compound & space group & case & observed & theory & remark & result \\
\hline
barium strontium niobium oxide Ba3SrNb2O9 & #164 & +1% uniaxial deformation along [11-20] & - & GW (G₀W₀@HSE06) & - & theoretical smallest valence-to-conduction band gap at the same k-point 5.041 eV \\
gallium bromide GaBr2 & #12 & - & - & rVV10 & doubtful: it relaxed to a cell whose proportions differ from the given one's by over 8% & theoretical smallest valence-to-conduction band gap at the same k-point 1.893 eV \\
Au3VTe4 & P-43m & - & - & DD-RSH-CAM & doubtful: differences from other cells or methods may come from unequal k-meshes, smearings or other settings & theoretical smallest valence-to-conduction band gap at the same k-point 1.116 eV \\
strontium zinc oxide SrZn2O3 & #65 & - & - & PBEsol+SOC & - & theoretical smallest valence-to-conduction band gap at the same k-point 1.253 eV \\
Ca3SeC3 & #187 & -1% biaxial strain parallel to (0001) & - & HSE & - & theoretical smallest valence-to-conduction band gap at the same k-point 2.801 eV; energy relative to the unstrained structure 2.209 meV per atom; mean biaxial stress (tension positive) -1.775 GPa \\
AlSiCN & P3m1 & at 8 GPa & - & GW (G₀W₀@r²SCAN) & - & theoretical smallest valence-to-conduction band gap at the same k-point 6.191 eV \\
Pb3GeS3Se & #160 & fixed Pb3SnS3Se cell & - & HISS & - & theoretical smallest valence-to-conduction band gap at the same k-point 1.207 eV \\
InGaSe2I2 & #8 & +0.75% biaxial strain parallel to (010) & - & rVV10 & - & theoretical smallest valence-to-conduction band gap at the same k-point 0.705 eV \\
MgZn3O4 & Cmmm & - & MgZn3O4 (alloy, P63mc): band gap 3.83 eV (film, optical absorption) & revTPSS & - & theoretical smallest valence-to-conduction band gap at the same k-point 1.292 eV \\
cadmium zinc selenide Cd3ZnSe4 & #156 & - & - & HSE & - & theoretical smallest valence-to-conduction band gap at the same k-point 1.634 eV \\
scandium gallium nitride Sc4GaN5 & #71 & fixed Sc4InN5 cell & - & r²SCAN & - & theoretical smallest valence-to-conduction band gap at the same k-point 1.221 eV \\
CdGaSbS & #160 & -0.8% biaxial strain parallel to (11-20) & - & HSE & - & theoretical smallest valence-to-conduction band gap at the same k-point 0.895 eV; energy relative to the unstrained structure 1.752 meV per atom; mean biaxial stress (tension positive) -0.900 GPa \\
wurtzite-stannite MgCu2SiSe4 & - & - & - & GGA-PBEsol & - & theoretical smallest valence-to-conduction band gap at the same k-point 0.864 eV \\
potassium cadmium tin sulfide K2CdSnS4 & #121 & +1.5% biaxial strain parallel to (110) & - & HSE & - & theoretical smallest valence-to-conduction band gap at the same k-point 3.100 eV \\
Cs2GeF2Cl4 & #139 & at 4 gigapascals & - & GGA-PBEsol & - & theoretical smallest valence-to-conduction band gap at the same k-point 2.460 eV \\
AgZnInSe3 & Cm & on the lattice of AgCdInSe3 & - & AK13 & - & theoretical smallest valence-to-conduction band gap at the same k-point 0.909 eV \\
GaAlBSb3 & #44 & - & - & rSCAN & - & theoretical smallest valence-to-conduction band gap at the same k-point 0.203 eV \\
Sr2AsI & #166 & +3% [1-100] uniaxial strain, lateral dimensions fixed & - & DD-PBE0+SOC & - & theoretical smallest valence-to-conduction band gap at the same k-point 2.656 eV \\
LiScS2 & I41/amd & - & - & HSE & - & theoretical smallest valence-to-conduction band gap at the same k-point 2.278 eV \\
Rb3AsSe4 & #217 & - & - & evGW0@PBEsol & - & theoretical smallest valence-to-conduction band gap at the same k-point 3.396 eV \\
Mg4ZnS3Se2 & #160 & +1% biaxial strain parallel to (0001), zero out-of-plane strain & - & LDA+U & - & theoretical smallest valence-to-conduction band gap at the same k-point 2.374 eV \\
SnMgSe2 & P63mc & - & - & HSE & - & theoretical smallest valence-to-conduction band gap at the same k-point 2.044 eV \\
NaLa2C3O9F & #187 & - & - & HSE & - & theoretical smallest valence-to-conduction band gap at the same k-point 6.016 eV \\
Na2InYIBr5 & #1 & - & - & mBEEF & - & theoretical smallest valence-to-conduction band gap at the same k-point 3.656 eV \\
LaCoPoO6 & #149 & +4.5% biaxial strain parallel to (0001) & - & HISS & - & theoretical smallest valence-to-conduction band gap at the same k-point 3.471 eV \\
strontium magnesium titanium oxide SrMg2Ti2O7 & #44 & -3% [100] uniaxial strain, lateral dimensions fixed & - & mTASK & - & theoretical smallest valence-to-conduction band gap at the same k-point 4.095 eV \\
Ba3Lu4O9 & R3 & -1.2% biaxial strain in the (10-10) plane & unstrained Ba3Lu4O9 (R3): band gap 5.64 eV (powder, diffuse reflectance) & GGA-PBEsol & - & theoretical smallest valence-to-conduction band gap at the same k-point 3.453 eV \\
LiSr2NTe & #123 & - & - & optB86b-vdW & doubtful: the gap is so narrow that the bands may be crossed or inverted & theoretical smallest valence-to-conduction band gap at the same k-point 0.141 eV \\
Y3Sc2Ga2N7 & R-3m & - & - & HSE & - & theoretical smallest valence-to-conduction band gap at the same k-point 2.026 eV \\
TiSnPtS6 & R3 & at 4 GPa & - & r²SCAN0 & - & theoretical smallest valence-to-conduction band gap at the same k-point 2.201 eV \\
indium gallium phosphide InGa2P3 & #25 & fixed InGa2As3 cell & - & HLE16 & - & theoretical smallest valence-to-conduction band gap at the same k-point 0.867 eV \\
K2MgSnS4 & I-42m & on the lattice of K2MgGeS4 & - & r²SCAN+D3(BJ)-ATM & - & theoretical smallest valence-to-conduction band gap at the same k-point 3.278 eV \\